Calculated properties

## Ti$_{2}$VMoN$_{2}$ in Imm2, No. 44, +1% uniaxial strain along [010]
r2SCAN results
volume: 12.0 Å³ per atom

## FeMn$_{3}$Te$_{4}$ in C2/m, No. 12
optB88-vdW results
remark: doubtful: it includes the strain energy of another functional's geometry
heat of formation: 0.04 eV atom⁻¹

## Sn$_{3}$S$_{5}$Se in P3m1, No. 156, -0.75% biaxial strain in the (0001) plane
PBE+D3(BJ) results
ε$_{zz}$ (z normal to the (0001) plane): 0.667 %

## C40 CrSi2 in P6222
PBE results
G$_{H}$: 157.2 GPa
modulus of elasticity (Hill average): 371.6 GPa
elastic stiffness constant C$_{11}$: 399.5 GPa
elastic stiffness constant C$_{12}$: 64.78 GPa
elastic stiffness constant C$_{13}$: 105.0 GPa
lab value: shear modulus = 153.3 GPa (single crystal), Young's modulus = 354.6 GPa, C11 = 372.2 GPa (single crystal), C12 = 45.3 GPa (single crystal), C13 = 82.6 GPa (single crystal)

## ordered Ge$_{0.625}$Sn$_{0.375}$ in Pm, No. 6
r2SCAN results
calculated electronic band gap: 0.00 eV

## Fe$_{2}$ZrSi$_{2}$ in I4/mmm, No. 139, +1.2% biaxial strain in the (001) plane
PBEsol results
volume: 13.7 Å³ per atom

## magnesium metastannate (MgSnO$_{3}$) in Pm$\bar{3}$m, No. 221
PBE results
compression modulus: 154 GPa

## Sr$_{2}$ZrSnO$_{6}$ in I4/m, No. 87
MACE-MPA-0 (machine-learned potential) results
volume: 14.0 Å³ per atom

## rutile germanium oxide
r2SCAN results
remark: doubtful: the cell isn't fully relaxed
volume: 9.3 Å³ per atom
lab value: volume = 9.23 Å³/atom (diffraction)

## Li2TiMoO6 in R-3
PBE+U results
m$_{e}$*: 0.56 m0

## SrPbTi2O6 in Pmm2, -2.25% biaxial strain in the (010) plane
PBE0 results
calculated electronic band gap: 3.90 eV
lab value: Pb0.5Sr0.5TiO3 (alloy): optical gap = 3.55 eV (film)

## distrontium rhodate (Sr$_{2}$RhO$_{4}$) in I4/mmm, No. 139
r2SCAN results
N(E) within ~0.2 eV of E$_{F}$: 0.317 states/eV per atom
spin polarization P close to the Fermi level: -87.07 %
maximum local spin moment: 0.705 μ_B

## 2H-SiC in P63mc, -0.5% uniaxial strain along [0001]
PBE results
mean transverse strain ε$_{trans}$: 0.043 %

## ordered In$_{0.5}$Ga$_{0.5}$P in P3m1, No. 156, P3m1 order with 50% unlike pairs
r2SCAN results
remark: doubtful: it includes the strain energy of another functional's geometry
E$_{rel}$ (reference: P3m1 ordering, 25% unlike pairs): 0.448 meV atom⁻¹

## ordered Mg$_{0.5}$Cd$_{0.25}$Zn$_{0.25}$S in P3m1, No. 156, on the lattice of Mg2CdZnSe4
PET-OMAD-S+D3(BJ) (machine-learned potential) results
G$_{H}$: 21.03 GPa
modulus of elasticity (Hill average): 52.65 GPa
elastic stiffness constant C$_{11}$: 63.79 GPa
elastic stiffness constant C$_{12}$: 22.80 GPa
elastic stiffness constant C$_{13}$: 17.84 GPa
elastic stiffness constant C$_{33}$: 73.53 GPa

## BaEuSi$_{4}$ in P$\bar{3}$m1, No. 164
PBE results
compression modulus: 56 GPa

## YPtAl in P$\bar{6}$2m, No. 189, on the lattice of YPtIn
PBEsol results
N(E) within ~0.2 eV of E$_{F}$: 0.717 states/eV per atom

## MgZnO2 in P3m1
SCAN results
remark: doubtful: it includes the strain energy of another functional's geometry
heat of formation: -2.31 eV atom⁻¹

## PtCoSi in F$\bar{4}$3m, No. 216
PBE results
N(E) within ~0.2 eV of E$_{F}$: 0.533 states/eV per atom
average Fermi velocity: 5.417 10⁵ m/s

## ordered Mg$_{0.25}$Cd$_{0.5}$Zn$_{0.25}$S in P3m1, No. 156
PET-OMat-S (machine-learned potential) results
elastic stiffness constant C$_{44}$: 17.50 GPa
polycrystalline Poisson's ratio ν (Hill average): 0.341
aggregate compressional wave velocity V$_{P}$: 4.620 km/s
aggregate shear-wave velocity V$_{S}$: 2.268 km/s
elastic Debye temperature θ$_{D}$: 263.2 K

## CdSnO$_{2}$ in P4mm, No. 99
r2SCAN+rVV10 results
heat of formation: -1.16 eV atom⁻¹

## YSc2GaN4 in P4/mmm
MACE-MPA-0 (machine-learned potential) results
elastic stiffness constant C$_{44}$: 103.9 GPa
polycrystalline Poisson's ratio ν (Hill average): 0.246
aggregate compressional wave velocity V$_{P}$: 7.902 km/s
aggregate shear-wave velocity V$_{S}$: 4.586 km/s
elastic Debye temperature θ$_{D}$: 658.7 K

## Fe$_{2}$CoCu in P2/m, No. 10, +3.6% biaxial strain in the (001) plane, other dimensions held
PBE results
magnetization M: 1.75 μ_B/atom

## AuZn in Fd$\bar{3}$m, No. 227
PBEsol results
density: 13.98 g/cc
average nearest-neighbor distance ⟨d$_{NN}$⟩: 2.725 Å
lattice constant a: 6.294 Å
average nearest-neighbor distance at the 8-coordinate Au site: 2.725 Å